Calculated properties

Q: What does PBEsol give for GeSi5N8 (R-3m) (at 12 GPa)?
A: The average electron effective mass is 0.33 m_e.

Task: estimate the MACE-MPA-0 (machine-learned potential) result for zinc-blende GaSb (F-43m) (+3% uniaxial strain along [110], other dimensions held).
Answer: softest optical mode frequency at q = 0 (negative if unstable) 189.3 cm^-1

Task: estimate the PBE result for monoclinic CdMgO<sub>4</sub>Pb<sub>2</sub> (Pm, no. 6) (shear strain of +3.6% between the [001] and [010] directions).
Answer: average electron effective mass 0.60 m_e

Task: estimate the LAK result for monoclinic HfSi<sub>4</sub>Zr<sub>3</sub> (Pm, no. 6).
Answer: electronic DOS in a window of about ±0.2 eV centered on the Fermi energy 0.220 states/eV per atom

Q: What does PBE give for an atomically thin sheet of tin monoxide (SnO)?
A: The theoretical bandgap energy is 3.0 eV.

Q: What does PBE give for orthorhombic barium titanate (uniaxial [100] strain of +1.5%)?
A: The distance from titanium to the furthest atom in its first coordination sphere is 2.221 angstrom and the average lateral strain is -0.658 %.

Q: What does PBE+D2 give for trigonal titanium dioxide (TiO<sub>2</sub>) (P3<sub>2</sub>21, no. 154) ((0001) in-plane biaxial strain of -1.6%)?
A: The strain-induced change in total energy is -5.322 meV/atom and the ⟨σ<sub>∥</sub>⟩ (tension positive) is 0.819 GPa.

Q: What does PBEsol give for SiZr2GeO8 (P-4m2)?
A: The D<sub>calc</sub> is 5.539 g/cm³, the avg. NN distance r<sub>NN</sub> is 1.920 angstrom, the a is 3.381 angstrom, the c lattice constant is 10.79 angstrom and the ⟨d<sub>NN</sub>⟩ (Si site, 4-fold coordination) is 1.852 angstrom.

Q: What does MACE-MPA-0 (machine-learned potential) give for tetragonal Ca<sub>2</sub>O<sub>6</sub>RuTi (I4/m, no. 87) (remark: without LO-TO splitting)?
A: The ω<sub>max</sub>(Γ) is 760 cm^-1.

Q: What does PBEsol give for orthorhombic Al<sub>4</sub>As<sub>3</sub>N (Pmm2, no. 25)?
A: The transverse sound velocity v<sub>t</sub> of the polycrystalline aggregate is 3.449 km/s and the Debye characteristic temperature from elastic data is 428.7 K.

Task: estimate the PBEsol result for Sc7AlN8 (C2/m) (+2.4% uniaxial strain along [100]).
Answer: a 14.01 angstrom, unit-cell edge length b 3.115 angstrom, c lattice constant 10.43 angstrom, D<sub>calc</sub> 4.276 g/cm³, avg. NN distance r<sub>NN</sub> 2.187 angstrom and smallest first-neighbour distance of scandium 2.186 angstrom

As measured, BaMoO4 (I41/a) has a = 5.581, c = 12.819 Å (tetragonal, ball-milled 30 min at 850 rpm, 27 nm crystallites, powder XRD) and a density of 4.975 g/cm³ (298 K).
Task: estimate the PBEsol result for scheelite-type barium molybdate (I4<sub>1</sub>/a, no. 88).
Answer: a 5.576 angstrom, c lattice constant 12.61 angstrom, D<sub>calc</sub> 5.036 g/cm³ and avg. NN distance r<sub>NN</sub> 1.932 angstrom

Task: estimate the RPBE result for monoclinic Au<sub>2</sub>CoCu (C2/m, no. 12) ((100) in-plane biaxial strain of +1%).
Answer: theoretical bandgap energy 0.0 eV

Task: estimate the LDA result for trigonal Co<sub>2</sub>Fe<sub>3</sub>Ni (P-3m1, no. 164).
Answer: atomic volume 11 Å³/atom

Q: What does LDA give for trigonal BaLi<sub>2</sub>S<sub>2</sub> (P-3m1, no. 164)?
A: The heat of formation is -1.9 eV/atom.

Task: estimate the PBEsol result for cubic CoPZr (F-43m, no. 216) (remark: doubtful).
Answer: average electron effective mass 2.56 m_e

Q: What does PBE give for tetragonal Al<sub>2</sub>CoNi (P4/mmm, no. 123) ((100) in-plane biaxial strain of +2.4%)?
A: The electronic DOS in a window of about ±0.2 eV centered on the Fermi energy is 0.549 states/eV per atom and the Fermi velocity averaged over the Fermi surface is 3.949 10⁵ m/s.

In experiments on MnBi (P63/mmc) at ambient pressure, the saturation moment per atom is 1.98 μB (0 K).
Task: estimate the revTPSS result for MnBi (P63/mmc) (at 3 GPa).
Answer: net magnetic moment μ 1.7 Bohr magnetons per atom

Task: estimate the PBEsol result for monoclinic GeO<sub>8</sub>Sn<sub>3</sub> (C2/m, no. 12).
Answer: D<sub>calc</sub> 6.713 g/cm³, avg. NN distance r<sub>NN</sub> 1.969 angstrom, a 9.311 angstrom, unit-cell edge length b 6.277 angstrom, c lattice constant 4.712 angstrom and cell angle beta (conventional cell) 90.22 deg

Q: What does r2SCAN give for rhombohedral AlInO<sub>6</sub>Sc<sub>2</sub> (R3, no. 146) ((0001) in-plane biaxial strain of +2%) (remark: doubtful)?
A: The hole eff. mass (directional harmonic avg.) is 1.248 m_e.

Q: What does PBEsol give for monoclinic K<sub>3</sub>Nb<sub>2</sub>O<sub>9</sub>Ta (Cm, no. 8) ((001) in-plane biaxial strain of +1%)?
A: The average electron effective mass is 0.48 m_e.

Q: What does PBE give for LiCaAlF6 (P-31c) (+2% biaxial strain in the (0001) plane) (remark: doubtful)?
A: The hole eff. mass (directional harmonic avg.) is 8.001 m_e.

When CePd2P2 (I4/mmm) is measured, the saturation moment per atom is 0.328 μB (ThCr2Si2-type tetragonal, single crystal, 2 K, SQUID magnetization).
Q: What does WC give for CePd2P2 (I4/mmm)?
A: The net magnetic moment μ is 0.1 Bohr magnetons per atom.

Task: estimate the WC result for MgCdZnTe3 (P3m1).
Answer: heat of formation -0.5 eV/atom